DFT results

formula; symmetry; system; method; remark; calculated smallest direct gap [eV]; lab value
tetragonal ScInN2; P4/mmm, tetragonal; uniaxial strain ∥ [100]: -1.5%; DFT (PBEsol); -; 0.873; -
tetragonal SrTiO3; P4mm, tetragonal; -; GW (G0W0 from PBE); -; 3.767; SrTiO3 (cubic perovskite, Pm-3m): smallest direct gap = 3.77 eV (single crystal, 300 K, spectroscopic ellipsometry)
hexagonal WMoTe4; P-6m2, hexagonal; ε_biax = -1.5% in the (0001) plane; PBE0@PBE; -; 2.251; -
rhombohedral CdZnO2; R3m, rhombohedral; ε_biax = -1% in the (0001) plane; DFT (PBE); doubtful: the gap is so narrow that the bands may be crossed or inverted; 0.048; -
GaAl2BN4; P3m1; at 3 GPa; HSE06@PBE; -; 4.956; -
orthorhombic Na2CdSe2; Ibam, orthorhombic; -; PBE0@PBE; -; 2.796; -
monoclinic WMo3S6Se2; Pm, monoclinic; uniaxial strain ∥ [010]: -1%; DFT-LDA; -; 1.377; -
monoclinic KYHg2Cl8; Cm, monoclinic; -; HSE06@PBE; -; 3.571; -
rhombohedral CdMg4S3Se2; R3m, rhombohedral; -; HSE06 hybrid DFT; -; 3.273; -
monoclinic SnGe3Se3Te; Pm, monoclinic; shear strain of +5.4% between the [100] and [010] directions; HSE06@PBE; -; 0.826; -
trigonal Ge2As2Te5; P-3m1, trigonal; under an applied pressure of 3 GPa; HSE06 hybrid DFT; -; 0.254; -
cubic RbPbCl3; Pm-3m, cubic; under an applied pressure of 2 GPa; HSE06@PBE; -; 1.768; -